DFT results

tetragonal Fe3Ni2 [P4/mmm], Ni-site Pt (PtNi) (site 2 of 2), with 25% platinum; GGA-PBE; length of lattice vector a: 2.580 Å; unit-cell parameter c: 18.12 Å; average bond length at the dopant site (12 nearest neighbors): 2.656 Å; volumetric strain based on volume per atom: 5.834 %
hexagonal CuAl [P-6m2], Cu-site Pb (PbCu), 1 out of 18; r²SCAN; length of lattice vector a: 2.794 Å; unit-cell parameter c: 4.115 Å; average bond length at the dopant site (12 nearest neighbors): 2.863 Å; volumetric strain based on volume per atom: 4.927 %
monoclinic CdInAlO4 [Cm], biaxially strained by -1.6% in the ordered crystal's own (11-20) plane; GGA-PBEsol; length of lattice vector a: 5.659 Å; lattice parameter b: 3.386 Å; unit-cell parameter c: 9.054 Å
TaSiC2 [P63mc], In substituting for Si, 1 in 8; GGA-PBE; length of lattice vector a: 3.260 Å; unit-cell parameter c: 11.11 Å; average bond length at the dopant site (4 nearest neighbors): 2.195 Å; volumetric strain based on volume per atom: 2.806 %
monoclinic Ga2Al4As2PSb3 [Pm]; GGA-PBEsol; length of lattice vector a: 7.180 Å; lattice parameter b: 4.152 Å; unit-cell parameter c: 10.18 Å
Li8HfO6 [R-3]; GGA-PBE; length of lattice vector a: 5.492 Å; unit-cell parameter c: 15.48 Å
trigonal ordered Cd0.5Zn0.5O [P3m1]; GGA-PBEsol; length of lattice vector a: 3.371 Å; unit-cell parameter c: 16.86 Å
cubic ordered Mg0.25Zn0.75O [Pm-3m], O-site N (NO) (next to 2 Mg and 4 Zn), 1 out of 16; r²SCAN; length of lattice vector a: 4.260 Å; average bond length at the dopant site (6 nearest neighbors): 2.095 Å; volumetric strain based on volume per atom: 0.057 %
Ti4S4TeSe3, Se-site Cl (ClSe) in a sheet, 1 out of 9; GGA-PBEsol; length of lattice vector a: 6.854 Å; thickness between the outermost atoms: 3.267 Å; average bond length at the dopant site (3 nearest neighbors): 2.529 Å; change in the in-plane area per atom: -0.411 %
tetragonal LaRhAs [I41md], As-site Si (SiAs), with 10% silicon; r²SCAN; length of lattice vector a: 4.212 Å; unit-cell parameter c: 14.88 Å; average bond length at the dopant site (3 nearest neighbors): 2.317 Å; volumetric strain based on volume per atom: -0.084 %
TiAl2 [Cmmm]; GGA-PBE; length of lattice vector a: 3.936 Å; lattice parameter b: 12.17 Å; unit-cell parameter c: 3.999 Å [experimental value: a = 3.959, b = 12.094, c = 4.032 Å (diffraction, on the paper's own axes)]
orthorhombic Ga2NP [Pmn21]; GGA-PBEsol; length of lattice vector a: 3.483 Å; lattice parameter b: 6.156 Å; unit-cell parameter c: 5.699 Å; density: 5.013 g/cc; avg. NN distance r_NN: 2.054 Å; average Ga nearest-neighbor distance: 1.990 Å
trigonal ordered MoSe0.5Te1.5 [P3m1], Te-site As (AsTe) (site 1 of 3), 1 out of 12; rev-vdW-DF2; length of lattice vector a: 3.476 Å; unit-cell parameter c: 13.46 Å; average bond length at the dopant site (3 nearest neighbors): 2.586 Å; volumetric strain based on volume per atom: -2.436 %
trigonal ordered WS1.75Te0.25 [P3m1], S-site P (PS) (site 2 of 7), 1 out of 21; PBE+D3(BJ); length of lattice vector a: 3.200 Å; unit-cell parameter c: 24.31 Å; average bond length at the dopant site (3 nearest neighbors): 2.425 Å; volumetric strain based on volume per atom: -0.858 %
CuAu-ordered Al0.5In0.5As [P-4m2], As-site Si (SiAs), with 12.5% silicon; GGA-PBE; length of lattice vector a: 4.175 Å; unit-cell parameter c: 6.021 Å; average bond length at the dopant site (4 nearest neighbors): 2.532 Å; volumetric strain based on volume per atom: -0.138 %
rhombohedral Li2TaNbO6 [R3]; GGA-PBEsol; length of lattice vector a: 5.138 Å; unit-cell parameter c: 13.79 Å; density: 6.062 g/cc; avg. NN distance r_NN: 1.932 Å; mean interatomic distance between lithium and its 6 nearest neighbouring atoms: 2.152 Å